Computed values

Q: What does r2SCAN give for MgLi2SiS4 (Pnma)?
A: The volume per atom is 18.0 Å3/atom.

Task: estimate the HSE06 result for RhPS (Pca2_1).
Answer: calculated energy band gap 2.20 eV

Task: estimate the r2SCAN+U result for CrCoLi2O4 (P2/m).
Answer: E_f -2.04 eV atom⁻¹

Q: What does r2SCAN give for KScP2O7 (R3)?
A: The compression modulus is 52 GPa.

Q: What does Boltzmann equation in r2SCAN give for ZnK2O2 (I4/mmm) (temperature: 300)?
A: The mean phonon thermal conductivity at 300 K calculated with the r2SCAN functional is 3.57 W m⁻¹ K⁻¹.

Task: estimate the r2SCAN, from the Fermi surface result for Ca2Ba3Ge3 (I-42m).
Answer: ⟨ω_p⟩ 1.83 eV

Task: estimate the r2SCAN result for CoThB4 (Cmmm).
Answer: shear modulus μ 154.7 GPa and Young modulus 370 GPa

Task: estimate the r2SCAN+rVV10 result for AgSbS2 (Fd-3m).
Answer: m*_DOS,e 0.96 m0, electron effective mass in the lightest direction 0.24 m0, m*_e along the heaviest axis 0.24 m0, vertical energy gap from the conduction band edge to the next band up 0.33 eV, hole density-of-states effective mass 2.40 m0 and effective hole mass m_h* along the direction of smallest mass 0.39 m0

Task: estimate the r2SCAN result for Cd2La (P6/mmm).
Answer: calculated density 7.53 g/cm^3, formation energy with respect to competing phases -41 meV/atom, crystal binding energy relative to isolated atoms 2.44 eV atom⁻¹ and DOS at the Fermi level 0.69 per eV per atom

Task: estimate the r2SCAN, of the electrons alone, at long wavelengths result for Ba2AcN2Cl (P-3m1).
Answer: birefringence Δn 0.196 and refractive index 2.400

Task: estimate the r2SCAN, harmonic result for PdAc2BaO5 (P4/mbm) (element: Ba).
Answer: RMS displacement of Ba along one axis at 298 K (r2SCAN) 0.133 angstrom

Q: What does r2SCAN give for ScAgO2 (P6_3/mmc)?
A: The magnetization M is 0.00 μB per atom.

Q: What does HSE06+D3 give for InBa2SbSe5 (Cmc2_1)?
A: The calculated minimum vertical gap between the valence and conduction bands is 2.10 eV, the calculated density is 5.85 g/cm^3 and the formation energy with respect to competing phases is -16 meV/atom.
As measured, InBa2SbSe5 (orthorhombic) has a density of 5.65 g/cm³ (153 K, calculated from X-ray cell).

Q: What does r2SCAN+rVV10, for the best-conducting or the mean polarisation give for K3Cu4Se4 (P-6m2)?
A: The first plasmon energy E_p (best-conducting or mean polarisation) is 1.58 eV.

Task: estimate the r2SCAN+rVV10 result for LiSbO3 (R3c).
Answer: volume per atom 10.1 Å3/atom
Measurements on LiSbO3 (Pnna) find a volume of 10.78 Å³/atom (diffraction).

Task: estimate the r2SCAN+rVV10 result for Au2Ca (Imma).
Answer: volume per atom 21.9 Å3/atom
In the lab, Au2Ca (Imma) shows a volume of 21.88 Å³/atom (diffraction).

Task: estimate the r2SCAN result for Th2SiH3 (P-3m1).
Answer: calculated density 8.66 g/cm^3, formation energy with respect to competing phases 42 meV/atom, crystal binding energy relative to isolated atoms 4.51 eV atom⁻¹ and DOS at the Fermi level 0.37 per eV per atom

Task: estimate the r2SCAN result for Zn3B7O13Cl boracite.
Answer: electronic dielectric constant 3.10

Q: What does r2SCAN give for Y2La3Si3 (P6_3/mcm)?
A: The calculated density is 5.06 g/cm^3, the formation energy with respect to competing phases is 41 meV/atom, the crystal binding energy relative to isolated atoms is 4.94 eV atom⁻¹ and the DOS at the Fermi level is 0.61 per eV per atom.

Task: estimate the G0W0 with spin-orbit coupling result for Nb2BiLaO8 (P2).
Answer: calculated energy band gap 3.85 eV

Q: What does r2SCAN, from the Fermi surface give for NbNi6Al (P63/mmc)?
A: The ⟨ω_p⟩ is 2.50 eV.

Task: estimate the r2SCAN+rVV10 result for InCaLi2 (Fm-3m).
Answer: spectral width of the hyperbolic region 0.00 eV, C* (CIE L*C*h) 2, color coordinate L* 73, a* value -2, CIELAB b* 0.00 and minimum plasma energy over polarizations 4.20 eV

Q: What does r2SCAN give for Ir3YB2 (P6/mmm)?
A: The magnetization M is 0.00 μB per atom.

Task: estimate the PBEsol result for Be2CoSi (I4/mmm).
Answer: calculated density 4.71 g/cm^3 and DOS at the Fermi level 0.43 per eV per atom